Calculated properties

α-titanium trichloride, 2D sheet, layer count 2; rev-vdW-DF2; work function: 5.4 eV
Ti5Si3 (space group P63/mcm); GGA-PBEsol; lattice constant a: 7.406 Å; lattice constant c: 5.073 Å; vs experiment: a = 7.448, c = 5.114 Å (hexagonal)
beta-MgPd3 (space group Pm-3m), (111) surface, 6.8 Å film; DFT-LDA; density of states within about 0.2 eV of the Fermi level: 1.132 states/eV per atom
NbN (niobium nitride) (space group I41md, No. 109), (110) slab, film 9.3 angstroms in thickness; r2SCAN meta-GGA; calculated smallest direct gap: 0.456 eV
platinum telluride (PtTe) (space group R-3m, No. 166), (10-11) slab, film 13.5 angstroms in thickness; GGA-PBEsol; work function: 4.8 eV
TiSiC2 (space group P63mc, No. 186), Sc substituting for Ti, 1 out of 8; LAK; net spin moment of the cell: 0.998 μB; largest spin moment on one atom: 0.143 μB
SbGa2P2As (space group Imm2), (100) surface, 5.9 Å film; PET-OMAD-S (machine-learned potential); surface energy: 0.8 J/m2
GeSi5 (space group P3m1, No. 156); HSE06@PBE; calculated widest gap near the Fermi level: 1.121 eV; calculated gap between filled and empty levels: 1.121 eV
AgGaTe2 (silver gallium telluride) (space group I-42d, No. 122), (110) slab, film 6.7 angstroms in thickness; GGA-PBEsol; electron affinity: 4.5 eV
Ti3Co3Si2Ge (space group P-6); GGA-PBE; volume: 13 Å³/atom
CoPtNi (space group P2/m), (001) surface, 6.4 Å film; vdW-DF-cx; work function: 5.0 eV
titanium niobium carbide (Ti3NbC4) (space group Pm-3m, No. 221); r2SCAN meta-GGA; density of states within about 0.4 eV of the Fermi level: 0.225 states/eV per atom; shear modulus (Hill average): 201.8 GPa; Young's modulus (Hill average): 487.4 GPa; Poisson's ratio (Hill average): 0.208; longitudinal speed of sound in a polycrystal: 9.833 km/s; transverse speed of sound in a polycrystal: 5.973 km/s; vs experiment: Ti0.75Nb0.25C (alloy, Fm-3m): Young's modulus 497 GPa (nanoindentation)
intermetallic TiTaAl6 (space group C2/m, No. 12); GGA-PBEsol; shortest distance between two atoms: 2.684 Å
corundum-type gallium oxide, (0001) slab, film 9.1 angstroms in thickness; HSE06@PBE; calculated smallest direct gap: 4.354 eV; vs experiment: bulk Ga2O3 (α (corundum), R-3c): smallest direct gap 5.3 eV
W4S3O5 (space group Cm, No. 8), 2D sheet, 1L; PBE+D3(BJ); cleavage energy: 0.4 J/m2
InSb, (110) film, about 11 Å thick, with P for the outermost Sb; PBE0@PBE; calculated smallest direct gap: 1.444 eV